Calculated properties

ordered InGa₀.₅Al₀.₅S₃ [Cm, no. 8] was studied in HSE06@PBE, where its computed energy gap equals 2.03 eV.
Within PBEsol, Zr₂NO [R-3m, no. 166] (at 7.5 GPa) is found to have an a-axis lattice constant of 3.183 angstrom, a c lattice constant of 15.66 angstrom, a density of 7.699 g/cm^3 and an average nearest-neighbor distance of 2.232 angstrom.
GeSi4 [R-3m] (+0.75% uniaxial strain along [1-100]) was studied in GFN1-xTB (tight binding), where its average volume per atom equals 22.5 Å³ per atom.
Within PBEsol, Cs₂Te₃ [Cmc2₁, no. 36] (under +2.25% shear between [100] and [010]) is found to have a hole eff. mass (directional harmonic avg.) of 0.551 m_e, a ΔE vs. the undeformed cell of 0.564 meV atom⁻¹ and a shearing stress (τ) of 0.192 GPa.
Within SCAN, zinc-blende beryllium telluride is found to have a computed energy gap of 2.25 eV. In experiments on it, the band gap is 2.7 eV (zincblende).
Pt (platinum) [Fm-3m, no. 225] was studied in GFN1-xTB (tight binding), where its C11 equals 198.0 GPa, its C12 equals 188.9 GPa and its C44 equals -15.22 GPa. In experiments on it, the C11 is 347 GPa (fcc), the C12 is 251 GPa (cubic, single crystal, 298 K) and the C44 is 73.4 GPa (single crystal, 300 K, inelastic X-ray scattering).
Within PBEsol, Zr₃Na₂Cl₈ [R3m, no. 160] is found to have a conduction-band effective mass of 2.75 m_e.
Within LDA, ordered Hg₀.₅Zn₀.₅Te [P3m1, no. 156] is found to have an average volume per atom of 30.3 Å³ per atom.